Simulation summary

## MnFeNi2 in Pmm2, -1.2% uniaxial strain parallel to [100]
SCAN results
remark: doubtful: the result may owe much to the strain of another method's geometry
net magnetic moment μ: 1.86 Bohr magnetons per atom

## CoAgCu in Imm2, P = 1.5 GPa
GGA-PBEsol results
net magnetic moment μ: 0.53 Bohr magnetons per atom

## Sr2HfMnO6 in P4/mmm, -3% uniaxial strain along [001]
GGA-PBE results
remark: not the ground state
net magnetic moment μ: 0.30 Bohr magnetons per atom

## K2AuFeH6 in P4/mmm
AM05 results
net magnetic moment μ: 0.18 Bohr magnetons per atom

## Sc2Mn2Fe2O9 in P2_1/c
r2SCAN meta-GGA results
net magnetic moment μ: 0.00 Bohr magnetons per atom

## TiMoN2 in P3m1
r2SCAN meta-GGA results
net magnetic moment μ: 0.10 Bohr magnetons per atom

## CdCoO2 in R-3m, (0001) plane strained biaxially by +3.6%, remaining dimensions unchanged
GGA-PBEsol results
net magnetic moment μ: 0.76 Bohr magnetons per atom

## Mn3SnC in Pm-3m
r2SCAN meta-GGA results
net magnetic moment μ: 1.65 Bohr magnetons per atom
lab value: saturation moment per atom = 0.234 μB (cubic antiperovskite, powder, 5 K, SQUID magnetization)

## CoNiSi in F-43m
r2SCAN meta-GGA results
net magnetic moment μ: 0.62 Bohr magnetons per atom

## VRuS4 in P2_1/c, P = 5 GPa
GGA-PBEsol results
net magnetic moment μ: 0.50 Bohr magnetons per atom

## Cr2Co21B6 in Fm-3m
GGA-PBE results
net magnetic moment μ: 0.69 Bohr magnetons per atom

## VCo2Pb in Fm-3m
WC results
net magnetic moment μ: 0.72 Bohr magnetons per atom

## CuCoAl2 in Fm-3m, in the unit cell of IrCoAl2
r2SCAN meta-GGA results
net magnetic moment μ: 0.17 Bohr magnetons per atom

## MnSbS3 in R-3, biaxially strained by -2.4% in the (0001) plane
HSE06 hybrid DFT results
net magnetic moment μ: 0.00 Bohr magnetons per atom

## RuPtPdNi in Pmmm, in the unit cell of FePtPdNi
vdW-DF-cx results
net magnetic moment μ: 0.00 Bohr magnetons per atom

## AuCr2FeO4 in C2/m
r2SCAN meta-GGA results
net magnetic moment μ: 1.14 Bohr magnetons per atom

## Sr2YRuO6 in R-3
AM05 results
net magnetic moment μ: 0.30 Bohr magnetons per atom

## CrTe2, sheet, -1.6% uniaxial strain along a shortest lattice vector
r2SCAN meta-GGA results
net magnetic moment μ: 0.84 Bohr magnetons per atom

## In2CrF4 in I4/mmm
GGA-PBEsol results
net magnetic moment μ: 0.53 Bohr magnetons per atom

## CdCoC2O6 in R-3
PBE+U results
net magnetic moment μ: 0.30 Bohr magnetons per atom

## CuFe2Co2Ni7 in P-4m2
GGA-PBEsol results
net magnetic moment μ: 1.03 Bohr magnetons per atom

## Fe3PtB4 in Imm2
r2SCAN meta-GGA results
net magnetic moment μ: 0.79 Bohr magnetons per atom

## GdPt4In in F-43m, (001) plane strained biaxially by +1.5%, remaining dimensions unchanged
GGA-PBEsol results
net magnetic moment μ: 1.16 Bohr magnetons per atom

## FeCo2Pt2 in I4/mmm
RPBE results
net magnetic moment μ: 1.42 Bohr magnetons per atom